Calculated properties

formula  space group  case  functional  average volume per atom [Å³ per atom]  experimental value
GaAl2As2Sb  P3m1, no. 156  -  PET-OMat-S (machine-learned potential)  26  -
Ag5CdAl2  Pmm2, no. 25  -  PBEsol  17  -
TaVSe5  Cmcm, no. 63  at 6 gigapascals  r²SCAN  27  -
BaSr2Zn3O6  C2  -  revPBE  17  -
BiSbTe3  C2/m  -  PBE+D3(BJ)  32  -
SbFeO2F2  C2/c, no. 15  at 6 gigapascals  PET-OMat-S (machine-learned potential)  13  SbFeO2F2 (C2/c) at ambient pressure: volume 13.15 Å³/atom (293 K, diffraction)
fluorite-type tin(IV) oxide  -  -  PBEsol  11  SnO2 (P42/mnm): volume 11.92 Å³/atom (diffraction)
In4SeS3  Pm  -  PBEsol  24  -
AlB2-type yttrium diboride  -  +0.75% uniaxial strain parallel to [1-100]  PET-OMAD-S (machine-learned potential)  12  unstrained YB2 (P6/mmm): volume 11.98 Å³/atom (diffraction)
ScZnAlO4  R3m, no. 160  -  PET-OMAD-S (machine-learned potential)  11  -
IrNi3Ge2Si2  Pm, no. 6  +2% (001) biaxial strain  MACE-MPA-0 (machine-learned potential)  14  -
rhombohedral AgBiSe2  R-3m  -1.5% uniaxial strain along [0001]  MACE-MPA-0 (machine-learned potential)  25  unstrained AgBiSe2 (R-3m): volume 24.77 Å³/atom (diffraction)
VNbCP  P-6m2, no. 187  -0.8% (10-10) biaxial strain  PET-MAD-S 1.6 (machine-learned potential)  12  -
NbP (niobium monophosphide)  I41md, no. 109  -  RPBE  16  -
Cd2Zn3O5  I-4m2, no. 119  -  PBE  14  -
CdCuPF  P-6m2  -  LDA  17  -
Li2O  Fm-3m  -1% biaxial strain in the (111) plane  PBE  8  unstrained Li2O (Fm-3m): volume 8.19 Å³/atom (diffraction)
Pd2CuSb  P-6m2  -  PBEsol  18  -
LaBiIn2O6  P-3m1, no. 164  -0.8% (0001) biaxial strain  PBEsol  15  -
AlIn3Sb2N2  Cmm2  at 3 GPa  PBEsol  21  -
In2GaP3  Imm2, no. 44  -  MACE-MPA-0 (machine-learned potential)  25  -
HfTi3AlN3  P-6m2, no. 187  -  PBEsol  12  -
Ca3P4  Fdd2, no. 43  -  r²SCAN  22  -
MnFeAs  P4/nmm, no. 129  -  PBEsol  13  volume 14.00 Å³/atom (diffraction)
MnFe3  Pmm2, no. 25  +0.8% (010) biaxial strain  PBEsol  10  -
Hg2SSe  R3m, no. 160  -  PET-OMat-S (machine-learned potential)  29  -
W2Mo2Ge3Si5  Pm  +1% uniaxial strain along [010]  MACE-MPA-0 (machine-learned potential)  14  -
Pd5Hg  P3m1, no. 156  -0.5% (11-20) biaxial strain  PBE  16  -
Ta10Ge3Si3  Fmm2  -  LAK  17  -
Ba2BiTaO6  P4/mmm, no. 123  at 4 gigapascals  TPSS  16  -
WHf3O8  C2/m, no. 12  -  r²SCAN  12  -
TiMnMoO7  P-1  -  PBE+U  14  -